First-principles data

compound & symmetry & system & theory & bulk modulus [GPa] & experimental value \\
\hline
HfZrCO & R3m & - & SevenNet-0 (machine-learned potential) & 192 & - \\
Ti2FeZn3 & R-3m, #166 & - & MACE-MPA-0 (machine-learned potential) & 123 & - \\
Ca4Ga6O13 & I-43m, #217 & - & PBEsol & 93 & - \\
Hg4SSe2Te & I-42m, #121 & - & PET-OMat-S (machine-learned potential) & 40 & - \\
Mg2Ir2Al & Immm & - & MACE-MPA-0 (machine-learned potential) & 121 & - \\
Li2Mg2AsP & P-4m2, #115 & 1 + 1 superlattice & LDA & 56 & - \\
Re2S3Te & Pm, #6 & - & rVV10 & 51 & - \\
Hg5BeSe2Te4 & P3m1, #156 & - & MACE-MPA-0 (machine-learned potential) & 39 & - \\
Be2Si2Bi3Sb & C2, #5 & - & PBEsol & 54 & - \\
Al4S4BrClI2 & P1, #1 & - & HSE06+D3(BJ) & 16 & - \\
CaCdAg4 & F-43m, #216 & - & PBEsol & 80 & - \\
V6RhPd & Pm-3, #200 & - & PBEsol & 226 & - \\
MgZr3Au2NiAl2 & Amm2 & - & PET-OMat-S (machine-learned potential) & 116 & - \\
Cd5SSe3Te & R3m, #160 & - & SevenNet-l3i5 (machine-learned potential) & 43 & - \\
LaZrAg2Sb2 & P-3m1, #164 & - & PBEsol & 86 & - \\
Cd3ZnSe4 & P-4m2 & - & PBEsol & 55 & - \\
Ga3AlP3N & Amm2, #38 & - & GFN1-xTB (tight binding) & 71 & - \\
YZn3Ni2 & Cmmm & - & PBEsol & 121 & - \\
K2MgCl2I2 & I4/mmm, #139 & - & PBEsol & 19 & - \\
InAl2P3 & Imm2 & - & PET-OMAD-S (machine-learned potential) & 76 & - \\
CsCl-type FeSi & - & at 9 GPa & PBEsol & 301 & FeSi (Pm-3m): bulk modulus 225 GPa (powder, experimental equation of state to 67 GPa) \\
ScZrF6 & Fm-3m & - & PBEsol & 92 & - \\
ReAlGe & P4/nmm, #129 & - & PET-OMAD-S (machine-learned potential) & 190 & - \\
Lu6P3TeSe2 & C2/m, #12 & - & PBEsol & 89 & - \\